Calculated properties

1. tetragonal MoTiN [I-4m2]: PBE calculated band gap 0.00 eV
2. (110)-oriented chalcopyrite InAgSe2 surface [I-42d], 8.8 Å thick layer: LDA calculated band gap 1.09 eV [measured: bulk InAgSe2 (chalcopyrite, I-42d): band gap = 1.24 eV (direct)]
3. tetragonal LaTeF [P4/nmm]: r2SCAN+rVV10 calculated band gap 0.84 eV
4. BaSnF4 [P4/nmm]: PBEsol calculated band gap 3.43 eV
5. (11-20)-oriented rhombohedral HfTiCN surface [R3m], 7.8 Å thick layer: PBE calculated band gap 0.00 eV
6. tetragonal HfO2: AM05 calculated band gap 4.60 eV [measured: HfO2 (monoclinic, P21/c): band gap = 6.0 eV (approximate)]
7. orthorhombic Ge2SSe [Pmc21], two-dimensional structure, 2-layer-thick film: HSE06@PBE calculated band gap 1.67 eV [measured: bulk Ge2SSe (alloy, Pnma): band gap = 1.38 eV (polarised absorption and photoreflectance)]
8. (010)-oriented monoclinic Al3Ga2InAs6 surface [Cm], 12.2 Å thick layer: HSE06@PBE calculated band gap 1.54 eV
9. monoclinic TiHf2S3Se3 [Cm]: HSEsol calculated band gap 0.86 eV
10. wolframite-type TaScO4: r2SCAN calculated band gap 4.67 eV
11. (110)-oriented rocksalt ScN surface [Fm-3m], 7.9 Å thick layer: RPBE calculated band gap 0.00 eV [measured: bulk ScN (Fm-3m): band gap = 0.9 eV]
12. tetragonal MoGeSi [I4mm]: PBE+D2 calculated band gap 0.00 eV
13. (100)-oriented monoclinic AlSc2N3 surface [C2/m], 9.2 Å thick layer: PBEsol calculated band gap 0.74 eV
14. (010)-oriented monoclinic GeSi2N4 surface [P21/m], 7.5 Å thick layer: PBE calculated band gap 0.95 eV
15. (010)-oriented orthorhombic GeSi5 surface [Imm2], d_slab = 11.7 Å, hydrogen termination: LDA calculated band gap 0.90 eV
16. monoclinic WTeSe [Pm]: r2SCAN+rVV10 calculated band gap 0.00 eV